Q: What does r2SCAN give for a substitutional vanadium impurity in fcc rhodium (3.7% V substitution)?
A: The lattice constant a is 3.796 Å, the mean dopant-site bond length (CN = 12) is 2.640 Å and the change in average atomic volume is -0.261 %.

Task: estimate the PBEsol result for Ga substituting for Al in intermetallic Sr3Al2Sn4 (C2/m, monoclinic) (1-in-6 replacement).
Answer: substitution energy -0.13 eV

Task: estimate the PBEsol result for Ca substituting for In in rock-salt indium phosphide (Fm-3m, cubic) (1-in-16 replacement).
Answer: substitution energy -1.77 eV

Q: What does BEEF-vdW give for intermetallic TaNbIrAl3 (P6_3mc, hexagonal)?
A: The electronic density of states near the Fermi level (within about 0.4 eV) is 0.558 states/eV per atom and the mixing energy relative to Ta2IrAl3 and Nb2IrAl3 in the P63/mmc structure is 1.491 meV per atom.

Task: estimate the HSE06 result for the (100) face of ordered Hf0.5Ti0.5S2 (P2_1, monoclinic) (film thickness 5.8 Å).
Answer: E_vac − E_CBM 5.14 eV

Q: What does AM05 give for a neutral Mg-on-Ag antisite in BaMg2Ag4 (I4/mmm) (28-atom cell, from the pure elements) (remark: doubtful: it includes the strain energy of another functional's geometry)?
A: The E_form is 0.11 eV.

Task: estimate the WC result for the (100) face of intermetallic W5Ag2 (C2/m, monoclinic) (film thickness 9.2 Å).
Answer: workfunction 4.49 eV

Task: estimate the optB86b-vdW result for nickel tin antimonide (Ni2SnSb) (P-6m2, hexagonal).
Answer: electronic density of states near the Fermi level (within about 0.4 eV) 0.496 states/eV per atom

Q: What does r2SCAN+D3(BJ)-ATM give for the neutral F vacancy (site 2 of 3) in CuGeF6 (P-1, triclinic) (32-atom simulation cell)?
A: The total magnetization of the cell is 3 μB and the largest atomic spin magnetic moment is 0.695 μB.

Task: estimate the PET-MAD-S 1.6 (machine-learned potential) result for ordered Nb3In0.5Ga0.5 (Pm-3, cubic).
Answer: G_VRH 52.05 GPa, E_Hill 139.9 GPa, max. Γ phonon freq. (computed cell) 211.8 cm^-1, mixing energy relative to Nb3In and Nb3Ga in the Pm-3n structure 6.722 meV per atom, polycrystalline Poisson's ratio ν (Hill average) 0.344 and polycrystalline longitudinal sound velocity 5.066 km s⁻¹

Q: What does rVV10 give for a neutral N vacancy in NiN2S2 (C2/m) (35-atom cell, from the pure elements)?
A: The E_form is 2.60 eV.

Task: estimate the MS1 result for a sheet of ScSbSeTe2 (C2/m) (1 layer) (remark: doubtful: it includes the strain energy of another functional's geometry).
Answer: formation energy -0.84 eV per atom

Q: What does r2SCAN+D3(BJ) give for a freestanding sheet of manganese vanadium sulfide (MnV2S6) (C2/m, monoclinic) (2-layer)?
A: The net magnetization is 0.54 Bohr magnetons per atom.

Q: What does PET-OMAD-S (machine-learned potential) give for neutral interstitial H in indium bismuthide (I4/m, tetragonal) (indium-rich, 24 atoms/cell)?
A: The E_form is 0.62 eV.

Q: What does HSE06 give for the (100) surface of RbCl2 (I4/mmm) (11.2 Å film)?
A: The theoretical bandgap energy is 3.44 eV.

Task: estimate the SCAN+rVV10 result for Ru substituting for Be in B3 beryllium sulfide (1-in-27 replacement).
Answer: theoretical maximum bandgap in the neighbourhood of the Fermi energy 0.708 eV and theoretical HOMO-LUMO energy gap ΔEHL 0.000 eV
As measured, undoped BeS (F-43m) has a band gap of 5.5 eV.

Q: What does HSE06 give for GeBiSbTe4 (Pm)?
A: The theoretical minimum direct band gap is 0.498 eV.
Experiment gives GeBiSbTe4 (trigonal, R-3m) a band gap of 0.2 eV.

Task: estimate the PBEsol result for In substituting for Sn (site 3 of 4) in intermetallic La3Ru2Sn7 (P2/m, monoclinic) (1-in-14 replacement).
Answer: electronic density of states near the Fermi level (within about 0.4 eV) 0.651 states/eV per atom

Task: estimate the WC result for the neutral Cu vacancy (next to 10 Cu and 2 P) in copper phosphide (Cu7P) (Fm-3m, cubic) (32-atom simulation cell).
Answer: electronic density of states near the Fermi level (within about 0.4 eV) 0.294 states/eV per atom

Task: estimate the r2SCAN result for a neutral In vacancy (next to 1 P and 3 Sb) in In2Al2PSb3 (Pm) (32-atom cell).
Answer: mean radial shift ⟨Δr⟩ of the defect's first neighbours (negative if inward) -0.312 Å and max. displacement of host atoms 0.731 Å

Task: estimate the HSE06+D3(BJ) result for a freestanding sheet of Bi5SbS2Te7 (Cm, monoclinic) (2-layer).
Answer: IP 5.55 eV

Q: What does PBEsol give for MnAlGe (I4mm)?
A: The atomic volume is 12.7 A^3/atom.
Experimentally, MnAlGe (P4/nmm) has a volume of 15.15 Å³/atom (diffraction).

Q: What does HISS give for Ba3Sr3Bi2SbCl3 (Cm, monoclinic)?
A: The hole effective mass (harmonic mean over directions) is 0.592 mₑ, the G_VRH is 7.23 GPa, the E_Hill is 18.29 GPa, the max. Γ phonon freq. (computed cell) is 135.7 cm^-1, the mixing energy relative to BaSrSbCl and BaSrBiCl in the R3m structure is -1.158 meV per atom and the polycrystalline Poisson's ratio ν (Hill average) is 0.264.

Task: estimate the HSE06+D3(BJ) result for a freestanding sheet of AgBrCl (P2_1/m, monoclinic) (1-layer-thick film) (remark: doubtful).
Answer: workfunction 6.96 eV